TPSS predicts that a sheet of ordered In0.5Al0.25Ga0.25S0.75Se0.25 (remark: doubtful: it includes the strain energy of another functional's geometry) has an energy of mixing from In2Ga2S3Se and In2Al2S3Se as such sheets of 0.822 meV/atom.
AM05 gives S1 Sc1 Se1(100) surface [P-1] (11.2 Å thick layer) (remark: doubtful: it includes the strain energy of another functional's geometry) a surface energy of 0.68 J/m².
r2SCAN gives Fr2 H2 Pt1 [I4/mmm] an electron effective mass of 0.34 electron masses.
r2SCAN predicts that neutral lithium on the lanthanum site (Li_La) in C2 La1 Li1 O6 [C2/c] (40 atoms/cell) has a net spin moment of the cell of 2 μB and a largest spin moment on one atom of 0.199 μB.
PBEsol predicts that a (100) film of Au1 Ba1 Ni1 Sn2 (thickness ≈ 9 Å, indices referred to the ordered cell) has a work function of 3.72 eV.
PBEsol predicts that arsenic incorporated on the selenium sublattice (As_Se) in Mg6 S5 Se1 [C2/m] (substituted fraction x = 1/6) has a theoretical widest gap near the Fermi level of 1.825 eV and a theoretical gap between filled and empty levels of 0.000 eV.
BEEF-vdW gives oxygen incorporated on the phosphorus sublattice (O_P) in ordered InP0.4As0.2Sb0.4 [Cm] (substituted fraction x = 1/6) a theoretical gap between filled and empty levels of 0.000 eV.
PBEsol gives As1 Ca1 Zn1 [C2/m] a lowest optical phonon at the zone centre (negative if imaginary) of 103.6 cm⁻¹.
TASK predicts that Mg1 Mn1 Pt1 Rh1(110) surface [F-43m] (4.3 Å thick layer) has a density of states within about 0.2 eV of the Fermi level of 0.589 states/eV per atom, a spin polarisation near the Fermi level of 50.98 % and a largest spin moment on one atom of 4.193 μB.
SevenNet-0 (machine-learned potential) gives ordered CaMgSi0.25Ge0.75 [I4mm] a volume of 23.8 Å³ per atom.
PBEsol gives the (110) surface of MnIrCoAl [F-43m] (10.3 Å film) a mean distance to the nearest neighbour of 2.474 Å, a distance between the film's outermost nuclei of 8.436 Å and a shortest distance between two atoms of 2.374 Å.
LDA gives a neutral carbon monovacancy (V_C) (site 3 of 6) in C2 Ta1 Zr1 [P3m1] (relative to the pure elements, supercell of 36 atoms) (remark: doubtful: it includes the strain energy of another functional's geometry) a formation energy of 0.60 eV.
BEEF-vdW gives a neutral aluminum monovacancy (V_Al) (next to 12 Al) in Al7 Ni1 [Fm-3m] (64 atoms/cell) (remark: doubtful) a density of states within about 0.4 eV of the Fermi level of 0.459 states/eV per atom.
HSE06 predicts that cobalt incorporated on the iron sublattice (Co_Fe) in Fe1 Ru1 Si1 [Cmcm] (25% Co substitution) has a density of states within about 0.4 eV of the Fermi level of 0.281 states/eV per atom, a spin polarisation near the Fermi level of 1.85 %, a net spin moment of the cell of 12.64 μB and a largest spin moment on one atom of 3.171 μB.
HSE06 predicts that a sheet of Sn1 Te1 [Pnma] (2 monolayers) has a theoretical band gap of 0.77 eV. Measurements on Sn1 Te1 (ferroelectric distorted rock salt, 1 unit cell thick, Fm-3m) find a band gap of 1.5 eV (few layers, film, 0.63 nm, (001) face, 4.7 K, scanning tunneling spectroscopy).
PBEsol+D3(BJ) predicts that Ba4Te2PS7 [Cm] (middle pair) (remark: doubtful: it includes the strain energy of another functional's geometry) has an interaction energy of the pair (negative for attraction) of -0.727 eV.